Computed values

Formula	Space group	System	Functional	Remark	Atomic volume [Å³/atom]	experiment
VNbO4	P-421m	-0.8% biaxial strain in the (110) plane	CHGNet 0.3.0 (machine-learned potential)	-	11.4	-
Ba2TiFeO6	P4/mmm	-	PET-OMat-S (machine-learned potential)	-	13.2	-
gamma-GaSe	R3m	+1% biaxial strain in the (0001) plane	optB88-vdW	-	26.3	unstrained GaSe (P63/mmc): volume 24.24 Å³/atom (diffraction)
tetragonal CsLiTeO4	I-4	-	DFT-LDA	-	19.0	-
BaSrAl8	Cmmm	-	GGA-PBEsol	-	22.3	-
orthorhombic V2TaNbO8	Imm2	-1.6% uniaxial strain along [010]	GGA-PBE	-	11.1	-
cubic K2SnBr6	Fm-3m	at 2 GPa	DFT-LDA	-	27.7	-
cubic PbGe	F-43m	at 4 GPa	r2SCAN meta-GGA	-	29.5	-
Cu	Fm-3m	-	GGA-PBE	-	12.1	volume 11.60 Å³/atom (diffraction)
orthorhombic HfSnO4	Pmma	-4.5% biaxial strain in the (100) plane	GGA-PBEsol	-	19.2	-
rhombohedral CoRu	R-3m	-	MACE-MPA-0 (machine-learned potential)	-	12.6	-
orthorhombic Au6SnGe	Pmm2	-	GGA-PBEsol	-	17.9	-
fcc Ag	-	-	PET-OMAD-S (machine-learned potential)	-	16.6	volume 17.05 Å³/atom (293 K, diffraction)
tetragonal LuTaO4	I-4m2	-	DFT-LDA	-	13.7	LuTaO4 (P2/c): volume 11.92 Å³/atom (diffraction)
cubic Mn2FeSi	Fm-3m	-	DFT-LDA	not the ground state	10.3	-
orthorhombic TiTaO4	Pmn21	-2% biaxial strain in the (100) plane	PET-OMat-S (machine-learned potential)	-	11.2	-
MgB2I8	P-3m1	-	PBEsol+D3	-	37.3	-
tetragonal CuO	P42/mmc	+2.4% uniaxial strain along [001]	LAK	-	11.3	unstrained CuO (C2/c): volume 10.13 Å³/atom (diffraction)
InHgO	Pmmm	at 15 GPa	PET-OMat-S (machine-learned potential)	-	16.9	-
orthorhombic In2AlN3	Cmc21	-1% uniaxial strain along [010]	RPBE	-	14.3	-
trigonal In2AlGaAs4	P3m1	at 6 GPa	GGA-PBE	-	24.3	-
hexagonal V2TaMoP4	P-6m2	-	GGA-PBE	-	14.3	-
24R-SiC	R3m	at 8 GPa	Tersoff (force field)	-	9.8	SiC (24-layer polytype, R3m) at ambient pressure: volume 10.37 Å³/atom (diffraction)
diamond-cubic Ge	-	at 1.5 GPa	DFT-LDA	-	21.9	Ge (Fd-3m) at ambient pressure: volume 22.63 Å³/atom (298 K, diffraction)